TiTa2NbC4 in P2/m | r²SCAN | shear modulus G 224 GPa | Young modulus 542 GPa | Poisson's ratio (μ) 0.21 | volumetric mass density 10.5 g cm⁻³ | bulk modulus 312 GPa | elastic anisotropy (universal index) 0.13
BiLa5As4 in No. 139 | r2SCAN+rVV10 | shear modulus G 40.8 GPa | Young modulus 102 GPa | Poisson's ratio (μ) 0.25 | volumetric mass density 6.48 g cm⁻³ | bulk modulus 66.5 GPa | elastic anisotropy (universal index) 0.95
ZnZr3C in No. 63 | r²SCAN | shear modulus G 76.8 GPa | Young modulus 192 GPa | Poisson's ratio (μ) 0.25 | volumetric mass density 6.57 g cm⁻³ | bulk modulus 129 GPa | elastic anisotropy (universal index) 0.17
zinc gallium oxide in No. 74 | r²SCAN | shear modulus G 87.8 GPa | Young modulus 231 GPa | Poisson's ratio (μ) 0.31 | volumetric mass density 6.22 g cm⁻³ | bulk modulus 205 GPa | elastic anisotropy (universal index) 0.57 [experiment: ZnGa2O4 (Fd-3m): Young's modulus 227 GPa (polycrystal); ZnGa2O4 (Fd-3m): density 6.1544 g/cm³; ZnGa2O4 (spinel, Fd-3m): bulk modulus 233 GPa]
NbAg3Se4 in No. 215 | r2SCAN+rVV10 | shear modulus G 10.2 GPa | Young modulus 26.9 GPa | Poisson's ratio (μ) 0.32 | volumetric mass density 5.29 g cm⁻³ | bulk modulus 24.5 GPa | elastic anisotropy (universal index) 1.9
Ga2CuMgSc4 in No. 166 | r²SCAN | shear modulus G 47.5 GPa | Young modulus 119 GPa | Poisson's ratio (μ) 0.25 | volumetric mass density 4.45 g cm⁻³ | bulk modulus 79.5 GPa | elastic anisotropy (universal index) 0.82
CoAlSi in F-43m | r²SCAN | shear modulus G 61.5 GPa | Young modulus 163 GPa | Poisson's ratio (μ) 0.33 | volumetric mass density 4.67 g cm⁻³ | bulk modulus 160 GPa | elastic anisotropy (universal index) 0.03
Cu3NiSc4 in No. 123 | r²SCAN | shear modulus G 43.5 GPa | Young modulus 114 GPa | Poisson's ratio (μ) 0.31 | volumetric mass density 5.37 g cm⁻³ | bulk modulus 101 GPa | elastic anisotropy (universal index) 0.09
Bi4Pd4Zr3 in No. 121 | r²SCAN | shear modulus G 38.8 GPa | Young modulus 103 GPa | Poisson's ratio (μ) 0.33 | volumetric mass density 9.54 g cm⁻³ | bulk modulus 99.8 GPa | elastic anisotropy (universal index) 0.16
InAlB2O6 in No. 148 | r²SCAN | shear modulus G 107 GPa | Young modulus 272 GPa | Poisson's ratio (μ) 0.27 | volumetric mass density 4.72 g cm⁻³ | bulk modulus 192 GPa | elastic anisotropy (universal index) 0.66
PtPd4Mn in No. 65 | r²SCAN | shear modulus G 69.0 GPa | Young modulus 184 GPa | Poisson's ratio (μ) 0.33 | volumetric mass density 12.5 g cm⁻³ | bulk modulus 183 GPa | elastic anisotropy (universal index) 0.88
IrRh5Fe2 in No. 139 | r²SCAN | shear modulus G 131 GPa | Young modulus 336 GPa | Poisson's ratio (μ) 0.28 | volumetric mass density 12.6 g cm⁻³ | bulk modulus 255 GPa | elastic anisotropy (universal index) 0.64
RhAgS2 in No. 166 | r²SCAN | shear modulus G 25.3 GPa | Young modulus 69.9 GPa | Poisson's ratio (μ) 0.38 | volumetric mass density 5.90 g cm⁻³ | bulk modulus 94.0 GPa | elastic anisotropy (universal index) 5.2
CuC3N7H4 in P-1 | r2SCAN+rVV10 | shear modulus G 7.5 GPa | Young modulus 19.8 GPa | Poisson's ratio (μ) 0.32 | volumetric mass density 2.06 g cm⁻³ | bulk modulus 16.2 GPa | elastic anisotropy (universal index) 7.0
C3H3O2N4I in No. 2 | r2SCAN+rVV10 | shear modulus G 6.6 GPa | Young modulus 17.2 GPa | Poisson's ratio (μ) 0.31 | volumetric mass density 2.60 g cm⁻³ | bulk modulus 12.9 GPa | elastic anisotropy (universal index) 10
GaPdLiO4 in No. 74 | r²SCAN | shear modulus G 70.1 GPa | Young modulus 179 GPa | Poisson's ratio (μ) 0.28 | volumetric mass density 5.57 g cm⁻³ | bulk modulus 133 GPa | elastic anisotropy (universal index) 0.29
ZrCoNiAl in F-43m | r²SCAN | shear modulus G 88.9 GPa | Young modulus 225 GPa | Poisson's ratio (μ) 0.26 | volumetric mass density 6.89 g cm⁻³ | bulk modulus 158 GPa | elastic anisotropy (universal index) 0.15
AuY4S2 in No. 63 | r²SCAN | shear modulus G 43.2 GPa | Young modulus 110 GPa | Poisson's ratio (μ) 0.27 | volumetric mass density 6.05 g cm⁻³ | bulk modulus 81.6 GPa | elastic anisotropy (universal index) 0.44
Sn2Mn3S2 in No. 166 | r²SCAN | shear modulus G 32.9 GPa | Young modulus 79.7 GPa | Poisson's ratio (μ) 0.21 | volumetric mass density 5.70 g cm⁻³ | bulk modulus 43.7 GPa | elastic anisotropy (universal index) 0.25
In5PtRh4 in No. 123 | r²SCAN | shear modulus G 46.8 GPa | Young modulus 129 GPa | Poisson's ratio (μ) 0.37 | volumetric mass density 11.7 g cm⁻³ | bulk modulus 170 GPa | elastic anisotropy (universal index) 2.8
Rh7Y in No. 225 | r²SCAN | shear modulus G 121 GPa | Young modulus 308 GPa | Poisson's ratio (μ) 0.27 | volumetric mass density 11.4 g cm⁻³ | bulk modulus 224 GPa | elastic anisotropy (universal index) 0.44
Ag4Mg3Y2 in No. 164 | r²SCAN | shear modulus G 14.8 GPa | Young modulus 41.3 GPa | Poisson's ratio (μ) 0.39 | volumetric mass density 5.89 g cm⁻³ | bulk modulus 64.0 GPa | elastic anisotropy (universal index) 5.1
Ni4Ge3Si in No. 6 | r²SCAN | shear modulus G 74.4 GPa | Young modulus 193 GPa | Poisson's ratio (μ) 0.29 | volumetric mass density 7.71 g cm⁻³ | bulk modulus 155 GPa | elastic anisotropy (universal index) 1.5
MgIn2Bi2 in Cm | r2SCAN+rVV10 | shear modulus G 7.1 GPa | Young modulus 19.8 GPa | Poisson's ratio (μ) 0.39 | volumetric mass density 7.35 g cm⁻³ | bulk modulus 22.2 GPa | elastic anisotropy (universal index) 4.6